DFT results

[r²SCAN] Pd5ZnS (space group P4/mmm, #123): theoretical bandgap energy = 0.00 eV
[HSE06] Cu2CdIn2Se5 (space group Cm): theoretical bandgap energy = 0.60 eV
[r2SCAN+U+rVV10] Mn3Ga2O8 (space group C2/m): theoretical bandgap energy = 0.49 eV
[HSE06] La3Au3Bi4 (space group I-43d): theoretical bandgap energy = 0.73 eV
[DD-r2SCANH with spin-orbit coupling] double perovskite Ca2AlNbO6: theoretical bandgap energy = 6.07 eV
[HSE06] silver hexathiohypodiphosphate (space group P2_1/c, #14): theoretical bandgap energy = 2.87 eV
[HSE06] Ru3Al2Ge4 (space group Cmcm): theoretical bandgap energy = 0.00 eV
[HSE06] In3GaO6 (space group R-3, #148): theoretical bandgap energy = 3.03 eV
[HSE06] Ag16ScGa7B8Se32 (space group I-4): theoretical bandgap energy = 1.94 eV
[r²SCAN] La3Al2O7 (space group I4/mmm): theoretical bandgap energy = 0.00 eV
[G0W0 with spin-orbit coupling] Y2CI2 (space group P-3m1, #164): theoretical bandgap energy = 1.29 eV
[DD-r2SCANH with spin-orbit coupling] NaLiSe (space group Pnma): theoretical bandgap energy = 4.51 eV
[r2SCAN+U] Pb3ZrTi2O9 (space group Pmm2): theoretical bandgap energy = 2.64 eV
[HSE06] wurtz-kesterite Li2ZnSnSe4: theoretical bandgap energy = 2.60 eV [observed: band gap 1.87 eV (monoclinic)]
[HSE06] Gd2HgO4 (space group C2/m, #12): theoretical bandgap energy = 3.70 eV
[HSE06] ScInTe3 (space group Cmc2_1, #36): theoretical bandgap energy = 1.05 eV
[G0W0 with spin-orbit coupling] BiMgSe2I (space group C2/m): theoretical bandgap energy = 2.12 eV
[HSE06] BaCdPF (space group P4/nmm, #129): theoretical bandgap energy = 1.86 eV
[G0W0 with spin-orbit coupling] Sc3InS6 (space group R3): theoretical bandgap energy = 2.73 eV
[HSE06] In7GaAs8 (space group F-43m, #216): theoretical bandgap energy = 0.43 eV
[r²SCAN] LaCu2O4 (space group C2/c, #15): theoretical bandgap energy = 0.40 eV
[HSE06] orthorhombic magnesium germanium nitride: theoretical bandgap energy = 4.14 eV [observed: MgGeN2 (Pna21): band gap 4.28 eV (film, optical transmittance)]
[HSE06] Sr2CdO3 (space group C2/c): theoretical bandgap energy = 3.15 eV
[HSE06] C6H8N4 (space group P2_1/c, #14): theoretical bandgap energy = 4.21 eV
[HSE06] Li4TaNb3O12 (space group R3): theoretical bandgap energy = 5.04 eV [observed: LiNb0.75Ta0.25O3 (alloy, R3c): band gap 4.1 eV (diffuse reflectance)]
[r²SCAN] Ti27BN27 (space group R3m, #160), no spin: theoretical bandgap energy = 0.00 eV
[r2SCANh] Cu16AlB15Se32 (space group I-4): theoretical bandgap energy = 2.35 eV
[DD-r2SCANH with spin-orbit coupling] AgZn2InTe4 (space group I-4, #82): theoretical bandgap energy = 1.24 eV
[DD-RSH-CAM with spin-orbit coupling] Pb2WO5 (space group C2/m, #12): theoretical bandgap energy = 4.80 eV [observed: band gap 3.9 eV (powder, UV/Vis reflectance absorption edge)]
[HSE06] In2SnTe (space group I-42d): theoretical bandgap energy = 0.32 eV
[r2SCAN+U] Ca3Fe2Si4O14 (space group P2_1/c, #14): theoretical bandgap energy = 2.75 eV
[HSE06] Pb27Sn8MoTe36 (space group Pmm2): theoretical bandgap energy = 0.00 eV